First-principles data

Task: estimate the r2SCAN result for Sn₂₃Sr₇Sb₂O₃₂ in P1, #1.
Answer: ΔHf -1.7 eV per atom

Task: estimate the r2SCAN result for a Ca₃SiO(100) slab in Pm-3m, #221.
Answer: E_surf 1.0 J m⁻²

Task: estimate the r2SCAN result for Pd₄Sc₃Y₄ in Cmc2₁, #36.
Answer: bulk modulus K 66 GPa

Q: What does r2SCAN give for a BiIn₈(301) slab in I4/mmm, #139 (remark: on (301), next to In)?
A: The CO₂ dissociation barrier starting from the gas-phase molecule at the r2SCAN level is 1.21 eV and the transition-state (TS) energy for CO₂ splitting at the r2SCAN level is 1.21 eV.

Q: What does r2SCAN give for Ta2NiAs in P21/m?
A: The volume is 15 Å³/atom.

Q: What does r²SCAN, quasi-harmonic to first order give for TaCu₅Nd₂Ba₄O₁₄ in P4/mbm, #127?
A: The average linear CTE at 300 K (r2SCAN) is 12.6 ×10⁻⁶ K⁻¹, the r²SCAN mean coefficient of linear thermal expansion (CLTE) between 300 and 1000 K is 14.0 ×10⁻⁶ K⁻¹, the average Grüneisen parameter at 300 K (r2SCAN) is 1.58 and the αV BT (300 K, r²SCAN) is 3.88 MPa/K.

Q: What does r2SCAN give for ScLiS₂ in R-3m, #166?
A: The clamped-ion permittivity ε∞ computed with the r2SCAN functional is 6.22.

Q: What does r²SCAN+rVV10 give for an orthorhombic OsB₂(110) slab in Pmmn, #59?
A: The workfunction is 5.6 eV.

Task: estimate the r2SCAN result for a Ni₃MgN(111) slab in Pm-3m, #221 (without spin polarization).
Answer: workfunction 4.5 eV

Task: estimate the r²SCAN+rVV10 result for CuAlTe2 in P21/c.
Answer: ΔE vs. competing phases 62 meV per atom

Q: What does r2SCAN give for Ti₁₂Zr₄K₂Cs₆O₃₅Te in P1, #1?
A: The volume is 18 Å³/atom.

Task: estimate the r2SCAN result for CoPtHg8 in Pm-3m.
Answer: volume 24 Å³/atom

Task: estimate the r²SCAN+rVV10 result for HgTe in Pa-3, #205.
Answer: volume 31 Å³/atom
In the lab, HgTe (F-43m) shows a volume of 33.85 Å³/atom (diffraction).

Q: What does r2SCAN give for Be₁₆Cu₄Pt₃Ge in I-42m, #121?
A: The shear modulus is 127 GPa and the Young's modulus E is 302 GPa.

Task: estimate the r²SCAN+rVV10 result for AlGaSe₃ in P-3m1, #164.
Answer: ρ 4.76 g/cm3 and cohesive energy per atom 3.79 eV per atom

Q: What does HSE06 give for Ti₇CeO₁₆ in Cm, #8?
A: The theoretical Eg^dir is 3.24 eV.

Q: What does r2SCAN give for HfInB in P-6m2?
A: The volume is 17 Å³/atom.

Q: What does r²SCAN with independent particles and HSE06's gap, where absorption reaches 1 per μm give for Ga8Ti8O27S in P1 (gap: HSE06, wavelength: 589, thickness: 500) (remark: by direct transitions alone, 0.05 eV above the indirect gap)?
A: The absorption onset (α = 1 μm⁻¹) is 3.96 eV.

Task: estimate the r2SCAN result for a neutral vacancy on the oxygen sublattice (VO) in Ta₆Zn₃LaBa₈O₂₇ in P-31m, #162.
Answer: vacancy-induced change in total magnetic moment 1.95 Bohr magnetons

Task: estimate the r²SCAN+rVV10 result for Rh₄TiSc₃SbTe₃ in P-43m, #215.
Answer: total magnetic moment per atom 0.0 μB/atom

Task: estimate the r2SCAN result for CsCl-type OsSi.
Answer: ΔE vs. competing phases 27 meV per atom and D(EF) 0.13 per eV per atom

Task: estimate the r²SCAN+rVV10 result for SrGa2Te4 in P4/nbm.
Answer: shear modulus 18 GPa and Young's modulus E 44 GPa

Task: estimate the r2SCAN result for Pt₂Ge in P-3, #147.
Answer: ΔHf -0.4 eV per atom

Q: What does r2SCAN give for Hf2TaC3 in P-3m1?
A: The ΔHf is -1.0 eV per atom.